Computed values

Q: What does r²SCAN+D4 give for SClF (space group P21)?
A: The crystallographic density D_x is 2.29 g/cm^3.

Task: estimate the r²SCAN+U result for MgCo4F10 (space group C2).
Answer: formation energy per atom -2.63 eV/atom

Q: What does HSE06 give for BaCaN2H2 (space group I4/mcm)?
A: The volume per atom is 13.6 Å3/atom.

Q: What does PBE give for CsRbAu2 (space group C2/c) (compare: mixture)?
A: The PBE-optimized volume is 40.02 Å3/atom and the PBE formation energy is -0.289 eV/atom.

Task: estimate the PBE result for Ta3C2 (space group Fddd).
Answer: net magnetic moment μ 0.00 μB per atom

Task: estimate the PBE0 result for BiSbF6 (space group Cm).
Answer: net magnetic moment μ 0.00 μB per atom

Task: estimate the r²SCAN result for CaSm3Be (space group Pm-3m).
Answer: formation energy per atom 0.27 eV/atom

Task: estimate the r²SCAN+rVV10 result for Cs2KAs (space group P4/nmm).
Answer: volume per atom 37.8 Å3/atom

Task: estimate the PBEsol result for Fe2BeB2 (space group P4/mbm).
Answer: crystallographic density D_x 6.23 g/cm^3 and DOS at E_F 0.39 per eV per atom

Q: What does r²SCAN give for Zr3Bi (space group Pm-3m)?
A: The crystallographic density D_x is 8.72 g/cm^3, the cohesive energy of the solid is 5.08 eV/atom and the DOS at E_F is 1.334 per eV per atom.

Task: estimate the the Hubbard-I limit (on PBEsol, with multiplets scaled as the lanthanides' are) result for UNbN2 (space group R-3m).
Answer: Hubbard-I f-ion valence 4 and Hubbard-I excitation energy for fⁿ → fⁿ⁺¹ + valence-band hole 0.0 eV

Q: What does r²SCAN+rVV10 give for Ne2MoS2 (space group P-3m1)?
A: The crystallographic density D_x is 3.55 g/cm^3, the decomposition energy (negative if stable) is 15 meV per atom and the cohesive energy of the solid is 3.04 eV/atom.

Task: estimate the PBE result for Rb2Sn2O3 (space group Pmmn).
Answer: volume per atom 24.6 Å3/atom
Experiment gives Rb2Sn2O3 (R-3m) a volume of 23.07 Å³/atom (diffraction).

Q: What does r²SCAN give for Ag2ZrIn (space group Fm-3m)?
A: The formation energy per atom is -0.16 eV/atom.

Task: estimate the PBE result for Eu2GaTaO6 (space group P21/c).
Answer: crystallographic density D_x 8.64 g/cm^3, decomposition energy (negative if stable) 30 meV per atom and cohesive energy of the solid 6.04 eV/atom

Q: What does PBE give for CsCrCl3 (space group C2/c)?
A: The maximum atomic magnetic moment μ_max is 3.30 μB, the magnetic polarization J is 0.00 T and the lowest energy among non-FM spin configurations, referenced to FM is -57 meV per magnetic atom.
Measurements on CsCrCl3 (phase not stated) find an ordered moment of 3.2 μB (for Cr, neutron diffraction).

Task: estimate the r²SCAN result for CaMgB4O8 (space group C2).
Answer: net magnetic moment μ 0.00 μB per atom

Task: estimate the r²SCAN+U result for tetragonal spinel LiMn2O4.
Answer: crystallographic density D_x 4.28 g/cm^3, decomposition energy (negative if stable) 34 meV per atom and DOS at E_F 0.40 per eV per atom
In experiments on LiMn2O4 (Fd-3m), the density is 4.32 g/cm³.

Q: What does r²SCAN+D4 give for NO2Br (space group Pmmn)?
A: The crystallographic density D_x is 2.60 g/cm^3 and the decomposition energy (negative if stable) is 79 meV per atom.

Task: estimate the r²SCANh result for BiGaO3 (space group R3c).
Answer: volume per atom 12.0 Å3/atom

Q: What does r²SCAN give for Zr3Ti2Cu3 (space group P63/mcm)?
A: The volume per atom is 17.2 Å3/atom.

Q: What does r²SCAN+rVV10 give for NaBaInSb2 (space group I-4m2)?
A: The net magnetic moment μ is 0.00 μB per atom.

Task: estimate the r²SCAN+rVV10 result for Ca4SiSBr2 (space group Imma).
Answer: volume per atom 27.1 Å3/atom

Task: estimate the r²SCAN+U result for CoF4 (space group R-3).
Answer: crystallographic density D_x 3.81 g/cm^3 and decomposition energy (negative if stable) 68 meV per atom